cubic ZnS: calculated and measured properties

### Electron mass
| source | value | notes |
|---|---|---|
| PBE+D3 | 0.179 m_e | calculated |
| PBEsol+D3(BJ) | 0.162 m_e | calculated |
| PBEsol | 0.169 m_e | calculated |
| HSE06 with spin-orbit coupling where it matters, over all directions | 0.21 m_e | calculated |
| LDA | 0.169 m_e | calculated |
| HSE06 | 0.196 m_e | calculated |
| optB88-vdW | 0.164 m_e | calculated |
| LAK | 0.215 m_e | calculated |
| PBE | 0.169 m_e | calculated |
| revPBE | 0.178 m_e | calculated |
| r2SCAN | 0.196 m_e | calculated |
| r2SCAN, without spin-orbit coupling, over all directions | 0.2 m_e | calculated |
| PBEsol+D3 | 0.169 m_e | calculated |
| r2SCAN+D3(BJ) | 0.197 m_e | calculated |
| experiment | 0.34 m_e | cubic |
| experiment | 0.2 m_e | infrared cyclotron resonance in pulsed fields |
| experiment | 0.3 m_e | zincblende, 298 K |

### Highest zone-center phonon (calculated without LO-TO splitting)
| source | value | notes |
|---|---|---|
| PBE+D3 | 278 cm⁻¹ | calculated |
| BLYP+D3(BJ) | 279.1 cm⁻¹ | calculated |
| HSE06 | 271 cm⁻¹ | calculated |
| r2SCAN | 273 cm⁻¹ | calculated |
| PBEsol+U+D3(BJ)-ATM | 295.1 cm⁻¹ | calculated |
| MS2 | 276 cm⁻¹ | calculated |
| PBE | 261.4 cm⁻¹ | calculated |
| LDA | 295.4 cm⁻¹ | calculated |
| PBEsol | 280.5 cm⁻¹ | calculated |
| r2SCAN+D4 | 278.6 cm⁻¹ | calculated |
| PBE0 | 272 cm⁻¹ | calculated |
| PET-OMAD, harmonic, on a structure that the potential relaxed and DFT didn't | 278 cm⁻¹ | calculated |
| vdW-DF2 | 235 cm⁻¹ | calculated |
| RPBE | 246 cm⁻¹ | calculated |
| experiment | 277.5 cm⁻¹ | 16 K, Raman scattering |
| experiment | 277 cm⁻¹ | Raman scattering at room temperature |
| experiment | 278 cm⁻¹ | at 16 K, by Raman scattering |
| experiment | 276.9 cm⁻¹ | inelastic neutron scattering at room temperature |

### Band gap
| source | value | notes |
|---|---|---|
| GW (G₀W₀@PBE) | 3.36 eV | calculated |
| LDA (VWN) | 1.97 eV | calculated |
| rSCAN | 2.71 eV | calculated |
| r2SCAN | 2.71 eV | calculated |
| PBE0 | 4.14 eV | calculated |
| AM05 | 2.20 eV | calculated |
| GW (G₀W₀@LDA) | 3.35 eV | calculated |
| HSE06 | 3.38 eV | calculated |
| PBE | 2.02 eV | calculated |
| LDA | 2.06 eV | calculated |
| GW (G₀W₀@HSE06) | 3.90 eV | calculated |
| PBEsol | 2.09 eV | calculated |
| PBE+D2 | 2.22 eV | calculated |
| r2SCAN+D3 | 2.77 eV | calculated |
| experiment | 3.7 eV | zinc blende |
| experiment | 3.67 eV | zinc-blende, 298 K, direct, optical absorption |
| experiment | 3.6 eV | sphalerite |
| experiment | 3.54 eV | zincblende, 300 K, direct |